We ran DFT-PBEsol on MgTaRh2 [P4/mmm, no. 123] and found that its c13 is 128.3 GPa, its c33 is 148.8 GPa, its c44 is 77.73 GPa, its Poisson's ratio (Voigt–Reuss–Hill average) is 0.362, its v_L (polycrystal) is 4.079 km/s and its speed of sound (shear waves, polycrystal) is 1.895 km/s.

When ordered Sn1.5Si1.5Pb [P3m1, no. 156] (at 3 gigapascals) is calculated with DFT-r2SCAN, the unit-cell parameter a is 4.325 Å, the lattice parameter c is 14.27 Å, the crystallographic density D_x is 6.138 g cm⁻³, the average distance from each atom to its closest neighbor is 2.594 Å, the minimum first-shell distance around Pb is 2.645 Å and the maximum first-shell Pb–neighbour separation r_max is 2.872 Å.

We ran BLYP on MgSn3N4 [Pm-3m, no. 221] and found that its volume per atom is 14 Å³ per atom.

When Zr2VAu [P4/mmm, no. 123] is calculated with MACE-MPA-0 (machine-learned potential), the bulk modulus is 93 GPa.

We ran HSEsol on WAl5 [R32, no. 155] and found that its mean density of states in a window of roughly ±0.2 eV centred on E_F is 0.253 states/eV per atom.

When TiVIr6 [P-6m2, no. 187] is calculated with DFT-r2SCAN, the crystallographic density D_x is 18.51 g cm⁻³, the average distance from each atom to its closest neighbor is 2.691 Å, the unit-cell parameter a is 5.446 Å, the lattice parameter c is 4.374 Å and the average distance from the V site to its 12 nearest neighbors is 2.705 Å.

We ran DFT-HSE06 on Cu3GeTe4 [I-42m, no. 121] and found that its E_form is -0.2 eV/atom.

When CaMg3La2Ni4 [C222, no. 21] is calculated with MACE-MPA-0 (machine-learned potential) (remark: without LO-TO splitting), the highest phonon wavenumber at q = 0 (without LO–TO splitting) is 290 cm⁻¹.

We ran DFT-HSE06 on PbGe2S3 [P21/m, no. 11] (cell parameters taken from PbGe2Se3) and found that its theoretical E_g^dir is 0.852 eV.

When Nb [Pm-3n] is calculated with DFT-r2SCAN, the volume per atom is 19 Å³ per atom. In the lab, Nb (Im-3m) shows a volume of 18.56 Å³/atom (diffraction).

We ran DFT-r2SCAN on PbSi4C5 [Cm, no. 8] and found that its E_form is 0.1 eV/atom.

We ran DFT-r2SCAN on W2Pd2AgAu [Imma, no. 74] (at 8 gigapascals) and found that its unit-cell parameter a is 3.883 Å, its lattice parameter b is 3.886 Å, its lattice parameter c is 24.48 Å, its crystallographic density D_x is 15.92 g cm⁻³, its average distance from each atom to its closest neighbor is 2.719 Å and its minimum first-shell distance around Au is 2.747 Å.